Simulation summary

At the HSE06 level, NaLiMgZrSe4 (space group P2/m) (-1.5% uniaxial strain along [100]) shows a calculated bandgap energy of 1.3 eV. At the rMS-RPBEl level, beta-beryllium nitride (+3% (0001) biaxial strain, out-of-plane dimension fixed) shows a hole conductivity effective mass (directional harmonic mean) of 0.747 mₑ, an E(ε) − E(0) of 20.42 meV/atom and a mean biaxial stress (tension positive) of 15.08 GPa. At the LDA level, Cu2Sb-type MnAlGe (space group P4/nmm) (+1% uniaxial strain along [100]) shows a density of states N(E) averaged over approximately EF ± 0.2 eV of 0.622 states/eV per atom, an electron spin polarization in an energy window around EF of -21.39 % and a maximum atom-resolved spin moment of 2.115 Bohr magnetons. As measured, unstrained MnAlGe (P4/nmm) has an ordered moment of 1.4 μB (powder, for Mn, neutron diffraction). According to HSE06, Cs3NaS4 (space group Immm) has a ρ of 3.232 g/cm³, an average nearest-neighbor distance of 2.729 Å, a unit-cell parameter a of 5.375 Å, a b-axis length of 5.744 Å, a lattice constant c of 18.30 Å and an average S-site bond length (2 nearest neighbors) of 2.464 Å. At the PBEsol level, Ba4Al6O12Se (space group I-43m) (remark: doubtful) shows a hole conductivity effective mass (directional harmonic mean) of 3.723 mₑ. At the PBEsol level, TiPd2 (space group I4/mmm) (+1.5% uniaxial strain parallel to [100]) shows a volume of 15 Å³ per atom. At the PBEsol level, Gd4Fe3CoSi4 (space group I-42m) shows a magnetic moment of 2.4 μB per atom. At the r2SCAN level, Nb6Cr2Sn (space group Imm2) (+1.5% biaxial strain in the (001) plane) shows a density of states N(E) averaged over approximately EF ± 0.2 eV of 0.988 states/eV per atom, an E(ε) − E(0) of 5.814 meV/atom and a mean biaxial stress (tension positive) of 3.896 GPa. At the PBEsol level, Au3Cu4In2 (space group C2/m) shows a ρ of 12.93 g/cm³, a b-axis length of 4.086 Å, a lattice constant c of 8.238 Å, a lattice parameter β (conventional cell) of 103.1 ° and an average Cu-site bond length (12 nearest neighbors) of 2.790 Å. At the PET-OMat-S (machine-learned potential) level, Na2LiAsSe4 (space group I-4) (remark: without LO-TO splitting) shows a highest-frequency Γ mode without LO–TO splitting of 363 cm-1. According to PBEsol, HfV2NiSi2 (space group R-3m) has a density of states N(E) averaged over approximately EF ± 0.2 eV of 1.058 states/eV per atom. According to MS-PBEl, G-phase MnAl12 (-0.75% uniaxial strain parallel to [111]) has a calculated bandgap energy of 0.0 eV.